When BaMgTe2O7 in Ama2 (+1.5% uniaxial strain along [100]) is calculated with PBE, the cell volume per atom is 14.8 Å³/atom. When unstrained BaMgTe2O7 (Ama2) is measured, the volume is 14.04 Å³/atom (296 K, diffraction).

We ran PET-OMat-S+D3(BJ) (machine-learned potential) on Li2MoF6 in P42/mnm and found that its cell volume per atom is 11.3 Å³/atom. When it is measured, the volume is 11.21 Å³/atom (diffraction).

When thorium titanate (ThTi₂O₆) in C2/m (uniaxial strain ∥ [001]: +2%) is calculated with SevenNet-l3i5 (machine-learned potential), the cell volume per atom is 13.3 Å³/atom. In experiments on unstrained ThTi2O6 (C2/m), the volume is 12.86 Å³/atom (diffraction).

We ran PBEsol on BaSrZr₂O₆ in P4/mmm (+1.5% isotropic strain within the (001) plane) and found that its cell volume per atom is 14.7 Å³/atom.